{"compound": "alpha-GeSe", "space_group": "Pnma", "method": "r2SCAN+rVV10", "V/N [Å³/atom]": 23.8, "lab value": "volume 22.91 Å³/atom (diffraction)"}
{"compound": "orthorhombic Al5N2P3", "space_group": "Imm2, #44", "method": "SCAN+rVV10", "V/N [Å³/atom]": 15.6}
{"compound": "trigonal Zn3SSe2", "space_group": "P3m1, #156", "method": "r2SCAN", "V/N [Å³/atom]": 21.6}
{"compound": "tetragonal ZrCuAg2", "space_group": "I-4m2, #119", "method": "r2SCAN+SOC", "V/N [Å³/atom]": 17.0}